Task: estimate the HISS result for HfAl2Mn3 (P4/mmm) (remark: without LO-TO splitting).
Answer: highest phonon wavenumber at q = 0 (without LO–TO splitting) 276 cm^-1

Q: What does HSE06 give for Pb₂Si₅C (Cmm2) (lattice fixed to that of Sn₂Si₅C)?
A: The near-Fermi-level density of states (DOS, window half-width ≈ 0.2 eV) is 0.098 states/eV per atom.

Task: estimate the HSE06 result for ordered Hg₀.₂₅Zn₀.₇₅Se₀.₇₅Te₀.₂₅ (P3m1).
Answer: mean atomic volume 26.0 A^3/atom

Q: What does r²SCAN give for MgScCu2 (Fm-3m) (remark: without LO-TO splitting)?
A: The highest phonon wavenumber at q = 0 (without LO–TO splitting) is 280 cm^-1.

Q: What does BEEF-vdW give for ordered Sn₀.₁Ge₀.₃Si₀.₆ (Imm2) (remark: doubtful: the gap is so narrow that the bands may be inverted)?
A: The directionally averaged hole effective mass (harmonic mean) is 0.157 m_e.

Task: estimate the HSE06 result for MgCdZnSe2S (P1).
Answer: bulk modulus B0 57 GPa

Task: estimate the PBEsol result for Lu₂OSeF₂ (R3̄m).
Answer: computed electronic band gap 2.63 eV

Q: What does r²SCAN give for TaW₄N₅ (Amm2)?
A: The near-Fermi-level density of states (DOS, window half-width ≈ 0.2 eV) is 0.433 states/eV per atom.

Q: What does vdW-DF-C09 give for Ca2InO3Cl (P4/nmm)?
A: The E_f is -2.50 eV atom⁻¹.

Task: estimate the LAK result for NbRh₂Pt (P4/mmm).
Answer: mean atomic volume 15.4 A^3/atom

Task: estimate the PBEsol result for ordered Na₁.₅Li₀.₅SrO₂ (Cm) (under biaxial strain of -2% in the (100) plane).
Answer: mean atomic volume 14.1 A^3/atom

Task: estimate the HSE06 result for K3ScV2O8 (P-3m1).
Answer: computed min. direct gap 4.902 eV

Q: What does PBEsol give for Ti₃MoCN (Imm2)?
A: The polycrystalline longitudinal elastic wave velocity vl is 7.605 km/s, the polycrystalline shear wave velocity is 4.247 km/s and the Debye temperature derived from elastic moduli is 606.0 K.

Q: What does r²SCAN+D4 give for ordered K₂RbAu₂Br₀.₅Cl₀.₅ (I4̄m2)?
A: The me* is 0.35 m_e.

Task: estimate the HSE06 result for orthorhombic platinum silicide (Pnma) (uniaxially strained by -1% along [001]).
Answer: mean atomic volume 14.9 A^3/atom
In the lab, unstrained PtSi (Pnma) shows a volume of 14.95 Å³/atom (diffraction).

Q: What does DD-PBE0 give for zinc-blende GaN (F-43m)?
A: The computed min. direct gap is 3.015 eV.
As measured, it has a band gap of 3.3 eV (zincblende, 0 K, direct).

Task: estimate the PET-OMat-S (machine-learned potential) result for ordered PbSe₁.₅S₀.₅ (R3̄m).
Answer: polycrystalline shear wave velocity 1.394 km/s and Debye temperature derived from elastic moduli 150.3 K

Q: What does r²SCAN give for Nb3Rh (Fm-3m) (remark: doubtful)?
A: The mean Fermi velocity ⟨vF⟩ is 3.497 10⁵ m/s.

Q: What does HISS+SOC give for PdSnTe (F4̄3m)?
A: The near-Fermi-level density of states (DOS, window half-width ≈ 0.2 eV) is 0.101 states/eV per atom.

Q: What does HSEsol give for Ag₂TlBSe₄ (I4̄)?
A: The computed electronic band gap is 0.75 eV.

Task: estimate the AM05 result for V3Al4 (Immm) (remark: doubtful: it includes the strain energy of another functional's geometry).
Answer: E_f -0.11 eV atom⁻¹

Q: What does r²SCAN give for Zr6PtSb2 (P-62m) (+3.6% biaxial strain in the (11-20) plane)?
A: The unit cell dimension a is 8.006 angstrom, the c is 3.849 angstrom, the ρ is 7.929 g/cm^3, the average nearest-neighbour interatomic distance is 2.889 angstrom, the distance from antimony to the closest atom in its first coordination shell is 2.969 angstrom and the longest Sb bond length in the first coordination shell is 3.128 angstrom.

Task: estimate the PBEsol result for PdSnF6 (R-3) (+1.5% biaxial strain in the (0001) plane, other dimensions held).
Answer: minimum optical phonon frequency ω_min at the Γ point (imaginary modes negative) 45.20 cm^-1

Task: estimate the PBEsol+D3(BJ) result for InGaNAs (Pm) (remark: doubtful: it includes the strain energy of another functional's geometry).
Answer: E_f 0.04 eV atom⁻¹

Task: estimate the GLLB-SC result for Rb₂PdC₂ (P3̄m1).
Answer: computed electronic band gap 3.60 eV
When it is measured, the optical gap is 2.77 eV (at the absorption edge's inflection point, at an unstated temperature, by diffuse reflectance, on a powder).

Task: estimate the r²SCAN result for C₅Ge₄Si₃ (P3m1).
Answer: ρ 4.742 g/cm^3, average nearest-neighbour interatomic distance 1.991 angstrom, unit cell dimension a 3.047 angstrom, c 18.93 angstrom and mean distance d_avg of the 4 nearest atoms from the C site 1.850 angstrom

Q: What does PBEsol give for Ti₄CuAg (P4/mmm)?
A: The E_f is -0.11 eV atom⁻¹.

Task: estimate the r²SCAN result for rhombohedral perovskite BiAlO₃.
Answer: static relative permittivity 47.4
Experiment gives BiAlO3 (R3c) a static permittivity of 94.2 (rhombohedral, ceramic, 298 K).

Q: What does r²SCAN+D3(BJ) give for SnWMoS₆ (Cm) (uniaxially strained by +1% along [010])?
A: The minimum optical phonon frequency ω_min at the Γ point (imaginary modes negative) is 44.38 cm^-1.

Task: estimate the r²SCAN result for MnRuP4 (P2/m) (remark: doubtful).
Answer: E_f -0.52 eV atom⁻¹

Task: estimate the HSE06 result for SrLa (P-3m1) (on the lattice of CaLa).
Answer: computed electronic band gap 0.00 eV

Q: What does PBEsol give for Li₂CuAsS₄ (I4̄2m)?
A: The mean atomic volume is 18.8 A^3/atom.